Computed values

compound & symmetry & system & lab value & method & remark & calculated energy band gap [eV] \\
\hline
Al$_{3}$As$_{2}$Sb & P3m1 & - & - & HSE06 hybrid DFT & - & 1.3 \\
MgInAlO$_{4}$ & R3m & uniaxially strained by +2% along [1$\bar{1}$00], zero transverse strain & - & r2SCAN meta-GGA & - & 3.2 \\
In$_{4}$Al$_{2}$B$_{2}$Sb$_{3}$As$_{5}$ & C2 & - & - & DFT-LDA & - & 0.0 \\
Ge$_{2}$SnZrO$_{6}$ & Fm$\bar{3}$m & - & - & DFT (PBEsol) & - & 1.6 \\
K$_{2}$TaNbO$_{6}$ & P4/mmm & +2% biaxial (001) strain at constant perpendicular cell length & unstrained KTa0.5Nb0.5O3 (alloy): band gap = 3.6 eV & TASK & - & 2.3 \\
Sr$_{5}$Ag$_{4}$Al & P4/mmm & - & - & r2SCAN meta-GGA & - & 0.0 \\
SnSi$_{2}$O$_{6}$ & C222 & - & - & HSE06@PBE & - & 5.1 \\
indium gallium zinc oxide & R3m & +2% biaxial (0001) strain at constant perpendicular cell length & unstrained InGaZnO4 (R-3m): band gap = 3.27 eV (powder, optical gap) & MS2 & - & 1.2 \\
nickel diarsenide & C2/c & uniaxially strained by +3% along [001], zero transverse strain & unstrained NiAs2 (β, rammelsbergite, marcasite type, Pnnm): band gap = 0.05 eV (ceramic, thermal gap, approximate, from data at 400-500 K, resistivity vs temperature) & r2SCANh & doubtful: the step to a band edge, which was taken from another method's bands, may not hold here & 1.0 \\
antiperovskite Ca$_{3}$SbN & - & uniaxially strained by +2% along [110], zero transverse strain & - & GW (G0W0 from PBE) & - & 0.8 \\
ordered Sc$_{0.75}$Ga$_{0.25}$N & P4/mmm & - & - & PBE0 & - & 2.0 \\
MgPb4S3Se2 & Cm & +3% shear strain between [001] and [010] & - & mBJ & - & 1.3 \\
strontium zirconium trioxide & Pm$\bar{3}$m & lattice fixed to that of SrTiO$_{3}$ & - & GW (G0W0 from LDA) & - & 5.5 \\
ordered Sr$_{0.5}$Ca$_{0.5}$Te & P4/mmm & - & - & GW (G0W0 from PBE) & - & 2.9 \\
osmium diselenide & Pnnm & lattice fixed to that of FeSe$_{2}$ & - & revTPSS & - & 0.4 \\
rock-salt magnesium selenide & Fm$\bar{3}$m & - & MgSe (zinc blende, F-43m): band gap = 4.05 eV (300 K) & DFT (PBEsol) & - & 1.8 \\
KCuO & I4/mmm & - & - & PW91 & - & 1.3 \\
GaBNAs & P-6m2 & +2% uniaxial strain along [11-20] & - & PBE+D3(BJ) & - & 0.6 \\
yttrium orthoniobate & P2/c & biaxially strained by +2% in the (010) plane & unstrained YNbO4 (C2/c): band gap = 4.1 eV & HSE06@PBE & - & 5.4 \\
BaCaFeNbO$_{6}$ & F$\bar{4}$3m & - & - & HSE06 hybrid DFT & not the ground state & 2.7 \\
TaWRu$_{2}$ & Pmmm & at a pressure of 10 GPa & - & DFT-LDA & - & 0.0 \\
In2AlAsSb2 & P3m1 & - & - & PBE+D3(BJ) & - & 0.0 \\
Hf$_{3}$MoC$_{4}$ & R$\bar{3}$m & biaxially strained by +2.25% in the (0001) plane & - & rev-vdW-DF2 & - & 0.0 \\
MgZnSn$_{2}$O$_{6}$ & R3 & biaxially strained by +1% in the (0001) plane & - & PBE+D3 & - & 1.6 \\